Computed values

revTPSS predicts that iridium(III) sulfide (space group Pbcn, no. 60) has a volume per atom of 16 Å³/atom.
Experiment gives Mg3(PO4)2 (P21/c) a volume of 12.18 Å³/atom (diffraction). PET-OMat (a learned potential that was trained on PBE), at its own relaxed structure and not DFT's gives farringtonite trimagnesium phosphate a volume per atom of 13 Å³/atom.
Experimentally, Cs3Bi2Br9 (P-3m1) has a volume of 38.79 Å³/atom (diffraction). revPBE+D3 predicts that trigonal cesium bismuth bromide has a volume per atom of 40 Å³/atom.
In the lab, Ag8SiS6 (Pna21) shows a volume of 19.59 Å³/atom (diffraction). SCAN gives orthorhombic Ag₈SiS₆ (remark: it relaxed far from the starting structure) a volume per atom of 20 Å³/atom.
In experiments on RbPb2Br5 (I4/mcm), the volume is 32.05 Å³/atom (diffraction). HSEsol predicts that RbPb₂Br₅ (space group I4/mcm, no. 140) has a volume per atom of 32 Å³/atom.
In experiments on Hg7InS6Cl5 (P-1), the volume is 25.02 Å³/atom (293 K, diffraction). revPBE+D3 predicts that Hg₇InS₆Cl₅ (space group P1̄, no. 2) has a volume per atom of 25 Å³/atom.
Experiment gives CdCl2 (R-3m) a volume of 24.94 Å³/atom (diffraction). r²SCAN0 gives CdCl2 (space group R-3m) a volume per atom of 26 Å³/atom.
HSE06+D3 predicts that skutterudite CeFe₄P₁₂ has a volume per atom of 13 Å³/atom.
As measured, Ce6Si4S17 (P-1) has a volume of 23.41 Å³/atom (diffraction). r²SCAN+D3 predicts that Ce₆Si₄S₁₇ (space group P1̄, no. 2) has a volume per atom of 23 Å³/atom.
Measurements on Pb2Nb2O3(SeO3)4 (C2/c) find a volume of 15.45 Å³/atom (293 K, diffraction). optB88-vdW predicts that Pb2Nb2O3(SeO3)4 (space group C2/c) has a volume per atom of 16 Å³/atom.
r²SCAN+U gives rock-salt samarium monotelluride (4f in valence) a volume per atom of 37 Å³/atom.
Experiment gives Cs2Hg3S4 (Ibam) a volume of 29.19 Å³/atom (293 K, diffraction). revPBE predicts that Cs₂Hg₃S₄ (space group Ibam, no. 72) has a volume per atom of 34 Å³/atom.
When TaRh3 (Pm-3m) is measured, the volume is 14.38 Å³/atom (diffraction). r2SCAN predicts that L12 TaRh₃ has a volume per atom of 14 Å³/atom.
Measurements on TlGaTe2 (I4/mcm) find a volume of 30.48 Å³/atom (diffraction). AM05 gives thallium gallium telluride (space group I4/mcm, no. 140) a volume per atom of 30 Å³/atom.
Experimentally, AgAlS2 (I-42d) has a volume of 20.80 Å³/atom (diffraction). optB86b-vdW predicts that chalcopyrite silver aluminium sulfide has a volume per atom of 21 Å³/atom.
When ZrSiS (P4/nmm) is measured, the volume is 16.95 Å³/atom (diffraction). optB88-vdW predicts that zirconium silicon sulfide (space group P4/nmm, no. 129) has a volume per atom of 17 Å³/atom.
In the lab, TiN (Fm-3m) shows a volume of 9.51 Å³/atom (diffraction). r²SCAN+rVV10 gives titanium nitride a volume per atom of 9 Å³/atom.
Experimentally, CuSO4 (Pnma) has a volume of 11.27 Å³/atom (100 K, diffraction). RPBE gives chalcocyanite (copper(II) sulfate) (remark: it relaxed far from the starting structure) a volume per atom of 14 Å³/atom.
Experiment gives MnS2 (Pa-3) a volume of 18.76 Å³/atom (diffraction). B3LYP predicts that pyrite-type manganese disulfide has a volume per atom of 20 Å³/atom.
In the lab, NaVSi2O6 (C2/c) shows a volume of 10.67 Å³/atom (diffraction). BLYP gives NaVSi₂O₆ (space group C2/c, no. 15) a volume per atom of 11 Å³/atom.
Experiment gives TbB4 (P4/mbm) a volume of 10.25 Å³/atom (diffraction). r²SCANh gives TbB4 (space group P4/mbm) a volume per atom of 10 Å³/atom.
Experiment gives Cs2Hg3I8 (Cm) a volume of 45.23 Å³/atom (294 K, diffraction). r²SCAN+D3 gives Cs₂Hg₃I₈ (space group Cm, no. 8) a volume per atom of 46 Å³/atom.
In the lab, Li2In2SiSe6 (Cc) shows a volume of 25.07 Å³/atom (296 K, diffraction). RPBE predicts that Li2In2SiSe6 (space group Cc) has a volume per atom of 28 Å³/atom.
vdW-DF-cx predicts that La₃Ni (space group Pnma, no. 62) has a volume per atom of 28 Å³/atom.